Simulation summary

HfO8Ti2Zr (space group I-4m2), (100) slab, 3.4 Å film by DFT-PBEsol => calculated bandgap 3.27 eV
Sb2Se2Te (space group R3m), sheet, 2 layers by DFT (LDA) => calculated bandgap 0.33 eV
STeW (space group C2/m) by DFT-PBE => calculated bandgap 0.71 eV
Hg2SSe2Zn (space group Cm) by DFT-PBEsol => calculated bandgap 0.00 eV
bcc Fe, (001) slab, 12.7 Å film by DFT-PBEsol => calculated bandgap 0.00 eV; vs observed: bulk Fe (Im-3m): band gap 0 eV (a metal, no gap)
orthorhombic MgN2Si (space group Pna21), (010) slab, 16.2 Å film by HSE06@PBE => calculated bandgap 4.27 eV; vs observed: bulk MgN2Si (Pna21): band gap 5.6 eV (X-ray emission and absorption)
gamma-CuI (space group F-43m) by DFT (LDA) => calculated bandgap 0.81 eV; vs observed: band gap 2.95 eV (298 K)
Br2ITl3 (space group P-6m2) by HSE03 => calculated bandgap 2.15 eV
GeP12Si6Sn5, free-standing 2D crystal by PBE+D3(BJ) => calculated bandgap 1.32 eV
ordered Sc0.5Al0.5N (space group R-3m), (11-20) slab, 7.6 Å film by DFT-HSE06 => calculated bandgap 1.61 eV
ordered Mg0.5Zn0.5O (space group Pmn21), (100) slab, 9.8 Å film by HSE06@PBE => calculated bandgap 3.89 eV; vs observed: Mg0.5Zn0.5O (alloy, P63mc): band gap 4.5 eV (film)
CdO (space group P42/mnm), (001) slab, 3.6 Å film by PBEsol+D3 => calculated bandgap 1.31 eV; vs observed: bulk CdO (Fm-3m): band gap 0.84 eV (100 K, thermoreflectance)
C4Nb2TaTi (space group P4mm), (110) slab, 6.6 Å film by DFT-r2SCAN => calculated bandgap 0.00 eV
ordered GeS0.5Se0.5 (space group P21/m) by HSE06@PBE => calculated bandgap 1.42 eV; vs observed: GeS0.5Se0.5 (alloy, Pnma): band gap 1.28 eV (optical absorption)
Mo3SSe5 (space group Cm), sheet, 1 layer by optB88-vdW => calculated bandgap 1.60 eV
InAlN2 (space group I-42d) by PBE+rVV10L => calculated bandgap 1.38 eV; vs observed: Al0.5In0.5N (alloy, wurtzite, P63mc): optical gap 2.56 eV (film, sputtered on sapphire, degenerate n-type 10^20-10^21 cm-3, Burstein-Moss shifted)
ordered AgBr0.5Cl0.5 (space group P-4m2) by HSE06+D3(BJ) => calculated bandgap 2.56 eV
Sn4Ge4Te9S3 (space group P1) by GLLB-SC => calculated bandgap 0.68 eV
CoINiSb (space group P3m1), (11-20) slab, 3.9 Å film by DFT-PBEsol => calculated bandgap 0.00 eV
O2Si, slab model of the (100) surface, about 10 Å thick by revPBE => calculated bandgap 4.74 eV
ordered SnS0.5Te0.5 (space group Cm), (010) slab, 4.3 Å film by DFT-PBEsol => calculated bandgap 1.11 eV
SSe3SnTi (space group Pm), free-standing 2D crystal, 2 layers by r2SCAN+D3(BJ) => calculated bandgap 0.00 eV
fcc Hf, (110) slab, 4.7 Å film by DFT-PBEsol => calculated bandgap 0.00 eV; vs observed: bulk Hf (P63/mmc): band gap 0 eV (a metal, no gap)
lacunar spinel GaSe8Ta4 by DFT-PBEsol => calculated bandgap 0.00 eV; vs observed: band gap 0.2 eV (single crystal, pristine insulating state, approximate, scanning tunnelling microscopy)